DFT results

[SCAN] K2PtS2 [Cmc21]: theoretical lowest direct bandgap = 2.073 eV
[PET-OMat-S (machine-learned potential)] MgPdTe [F-43m]: Hill shear modulus = 13.14 GPa, Young's modulus (Voigt–Reuss–Hill average) = 37.20 GPa, stiffness matrix element C11 = 85.64 GPa, stiffness matrix element C12 = 66.82 GPa, stiffness matrix element C44 = 16.44 GPa, VRH Poisson's ratio = 0.415
[rMS-RPBEl] Ti4Pd [I4/mmm]: heat of formation = -0.25 eV atom⁻¹
[WC] MgCd4SSe4 [Imm2]: average volume per atom = 27.3 Å^3/atom
[GAM] LiRh2Mg [Fm-3m]: D(E) averaged from about 0.2 eV below to about 0.2 eV above EF = 1.225 states/eV per atom, avg. Fermi velocity vF = 3.163 10⁵ m/s, Hill shear modulus = 34.10 GPa, Young's modulus (Voigt–Reuss–Hill average) = 90.53 GPa, stiffness matrix element C11 = 114.0 GPa, stiffness matrix element C12 = 74.25 GPa
[HLE17] RuCu7 [Fm-3m]: theoretical band gap Eg = 0.00 eV
[PET-OMat-S (machine-learned potential)] FeNi5 [P-6m2]: average volume per atom = 10.9 Å^3/atom
[PET-MAD-S 1.6 (machine-learned potential)] Pb3SnS2Se2 [Cmmm], at p = 6 GPa: average volume per atom = 25.2 Å^3/atom
[DFT-LDA] AgLiZnTe2 [P3m1] (remark: doubtful: the gap is so narrow that the bands may be inverted): conduction-band effective mass = 0.06 mₑ
[HSE06+D3(BJ)] HgHCl [P1] (remark: without LO-TO splitting): highest Γ-point phonon frequency = 4341 cm⁻¹
[ωB97X] CaTlSbBr3Cl3 [P1] (remark: doubtful: it includes the strain energy of another functional's geometry): mixing enthalpy with respect to P312 CaTlSbCl6 and P312 CaTlSbBr6 = -1.484 meV per atom
[GGA-PBEsol] Au3NbS3Te [R3m]: hole effective mass (harmonic mean over directions) = 0.435 mₑ, Hill shear modulus = 21.09 GPa, Young's modulus (Voigt–Reuss–Hill average) = 53.71 GPa, stiffness matrix element C11 = 71.33 GPa, stiffness matrix element C12 = 25.55 GPa, stiffness matrix element C13 = 28.48 GPa
[PET-OMAD-S (machine-learned potential)] HfSn2SiO8 [Cmm2]: Hill shear modulus = 106.3 GPa, Young's modulus (Voigt–Reuss–Hill average) = 273.6 GPa, VRH Poisson's ratio = 0.287, polycrystalline longitudinal sound velocity = 7.057 km/s, polycrystalline transverse sound velocity = 3.854 km/s, Debye temperature (elastic) = 574.3 K
[r²SCAN+SOC] NbW2Au3 [P4/mmm], cell parameters taken from NbW2Ir3: D(E) averaged from about 0.2 eV below to about 0.2 eV above EF = 0.882 states/eV per atom
[r2SCAN meta-GGA] rock-salt CdS [Fm-3m], +0.5% uniaxial strain along [111]: average volume per atom = 20.4 Å^3/atom; vs observed: unstrained CdS (F-43m): volume 24.81 Å³/atom (diffraction)
[TPSS] ReIr3 [P63/mmc]: average volume per atom = 14.3 Å^3/atom
[r2SCAN meta-GGA] Ge4RuP4 [P1], +3% (001) biaxial strain, out-of-plane dimension fixed: theoretical band gap Eg = 1.00 eV
[GGA-PBEsol] Ta3AlC [Cmcm]: lowest zone-center optical phonon frequency (negative if imaginary) = 88.24 cm⁻¹
[HSE06 hybrid DFT] La5Ag [P4/mmm] (remark: without LO-TO splitting): highest Γ-point phonon frequency = 91 cm⁻¹
[LAK] NiPtH6 [R-3] (remark: doubtful: it includes the strain energy of another functional's geometry): heat of formation = 0.05 eV atom⁻¹
[GAM] chalcopyrite zinc silicon nitride, under biaxial strain of -2% in the (110) plane: theoretical band gap Eg = 3.70 eV
[PET-OMat-S+D3(BJ) (machine-learned potential)] Hf2SnSSe5 [Cm], uniaxial [010] strain of +3%: lowest zone-center optical phonon frequency (negative if imaginary) = 43.39 cm⁻¹
[DFT-LDA] ordered Hf0.5Ti1.5C [Pm]: heat of formation = -0.69 eV atom⁻¹
[PET-OMAD-S (machine-learned potential)] ordered AgAlS0.5Se1.5 [C2], uniaxial [100] strain of +2.4%: elastic strain energy = 1.771 meV per atom, σ (uniaxial, tension positive) = 1.050 GPa
[r2SCAN meta-GGA] Ir3Li [P4/mmm], cell parameters taken from Ir3Zn: bulk resistivity at room temperature = 11.9 uOhm cm
[HISS] Al6PAs4Sb [P3m1]: theoretical band gap Eg = 1.46 eV
[GGA-PBEsol] ordered Cd0.875Zn0.125S [P3m1] (remark: without LO-TO splitting): highest Γ-point phonon frequency = 320 cm⁻¹
[HSE06 hybrid DFT] TaVSi2As2 [P4mm] (remark: without LO-TO splitting): highest Γ-point phonon frequency = 461 cm⁻¹
[HSE06 hybrid DFT] Rb2AuBr [Cmcm]: theoretical lowest direct bandgap = 0.812 eV
[SG4] SnGe4SSe4 [R3m], -3% uniaxial strain along [0001], other dimensions held (remark: doubtful: it relaxed to a cell whose proportions differ from the given one's by over 8%): elastic strain energy = 4.585 meV per atom, σ (uniaxial, tension positive) = -2.289 GPa
[Buckingham (force field)] TiO2 (titanium dioxide) [Pna21]: average volume per atom = 25.5 Å^3/atom; vs observed: TiO2 (P42/mnm): volume 10.38 Å³/atom (diffraction)
[GGA-PBEsol] CuPd2In3 [P-3m1]: average volume per atom = 16.9 Å^3/atom